Simulation summary

Within Stillinger-Weber (force field), Zn₂SSe (space group P3m1) (-1% biaxial strain in the (0001) plane) is found to have a strain energy per atom of 1.832 meV per atom and an average in-plane stress (tensile positive) of -1.401 GPa.
CsLiMoSe₄ (cesium lithium molybdenum selenide) (space group F4̄3m) was studied in PBEsol, where its density equals 2.855 g/cm^3, its mean nearest-neighbour distance equals 2.629 Å, its lattice parameter a equals 10.87 Å and its mean Se-site bond distance (CN = 2) equals 2.353 Å.
the Ca-Li compound CaLi₂ (space group Imma) was studied in WC, where its volume equals 27.2 Å³/atom. In experiments on CaLi2 (Fd-3m), the volume is 28.94 Å³/atom (diffraction).
Within mBJ, Sr2TiMnO6 (space group Fm-3m) is found to have a net spin moment of 0.30 μB/atom.
SiGe (space group Imm2) was studied in MACE-MPA-0 (machine-learned potential), where its enthalpy of formation equals 0.02 eV atom⁻¹.
Within PBEsol, CuPt-ordered InGaSb₂ (+1% biaxial strain in the (11-20) plane) is found to have a c-axis lattice parameter of 22.16 Å, a density of 5.554 g/cm^3, a mean nearest-neighbour distance of 2.705 Å, a shortest Sb–X distance (X in the first shell) of 2.663 Å, a distance from Sb to its farthest first-shell neighbor of 2.838 Å and a strain along the (112̄0) plane normal of -0.654 %.
Within SCAN, Sr2RuSnO6 (space group C2/m) (remark: doubtful: it includes the strain energy of another functional's geometry) is found to have an enthalpy of formation of -2.26 eV atom⁻¹.
Within PET-OMat-S (machine-learned potential), KCrO₂ (potassium chromium oxide) (space group R3̄m) (remark: not the ground state; without LO-TO splitting) is found to have a highest Γ-point phonon frequency of 523 cm-1.
Within PBE+D3(BJ), SbBr₃ (space group R3̄) is found to have a density of 4.454 g/cm^3, a mean nearest-neighbour distance of 2.757 Å, a lattice parameter a of 7.007 Å, a c-axis lattice parameter of 19.02 Å and a mean Br-site bond distance (CN = 2) of 2.832 Å. When SbBr3 (phase not stated) is measured, the density is 4.35 g/cm³ (298 K).
hcp Co (space group P6₃/mmc) (+0.8% biaxial strain in the (0001) plane) was studied in PW91, where its volume equals 10.9 Å³/atom. When unstrained Co (P63/mmc) is measured, the volume is 11.07 Å³/atom (diffraction).
Cu3Au-type TiPt₃ was studied in r2SCAN, where its ν_VRH equals 0.302, its polycrystalline longitudinal sound velocity equals 4.903 km/s, its aggregate shear-wave velocity VS equals 2.613 km/s and its Debye characteristic temperature from elastic data equals 351.5 K.
Within PET-OMat-S (machine-learned potential), HfZr3O8 (space group P-4m2) (+0.5% biaxial strain in the (001) plane) is found to have a volume of 11.6 Å³/atom.
BeHg₂SiC₂ (space group P6̄m2) was studied in LDA (remark: doubtful: it includes the strain energy of another functional's geometry), where its enthalpy of formation equals 0.69 eV atom⁻¹.
NaI3 (space group I4/mmm) was studied in vdW-DF, where its calculated band gap equals 0.00 eV.
Ti₂CdSi (titanium cadmium silicide) (space group Pmmm) (+3.6% shear strain between [010] and [100]) was studied in r2SCAN, where its average DOS within approximately ±0.2 eV of the Fermi level equals 0.794 states/eV per atom, its mean Fermi speed equals 2.566 10⁵ m/s, its strain energy per atom equals 5.637 meV per atom and its shear component of the stress tensor equals 3.100 GPa.
Sn₃N₄ (tin nitride) (space group I4̄3d) was studied in PBE (remark: doubtful: the gap is so narrow that the bands may be inverted), where its hole effective mass mh* harmonically averaged over directions equals 1.936 m₀.
KAgO (space group R3m) was studied in r2SCAN, where its average DOS within approximately ±0.4 eV of the Fermi level equals 0.247 states/eV per atom.
Cu₃Zn₃P₄ (copper zinc phosphide) (space group P4̄3m) was studied in PBE, where its calculated band gap equals 0.00 eV.
Within r2SCAN, Li₂VF₆ (lithium vanadium fluoride) (space group P4₂/mnm) is found to have a net spin moment of 0.11 μB/atom.
Within PW91, MgHgSnGeO₆ (space group R3) (remark: doubtful: it includes the strain energy of another functional's geometry) is found to have an enthalpy of formation of -1.58 eV atom⁻¹.
Within PBEsol, YRh5 (space group P6/mmm) is found to have a volume of 16.3 Å³/atom. As measured, it has a volume of 16.38 Å³/atom (diffraction).
Within rev-vdW-DF2, LiCu₃Ru₂S₆ (lithium copper ruthenium sulfide) (space group C2/m) is found to have an enthalpy of formation of -0.38 eV atom⁻¹.
In₂GaAlO₆ (indium gallium aluminum oxide) (space group Cm) was studied in PBE, where its volume equals 12.2 Å³/atom.
Within HSE06, Mg₄CuGaO₆ (magnesium copper gallium oxide) (space group P2/m) (at 8 GPa) is found to have a calculated band gap of 2.25 eV.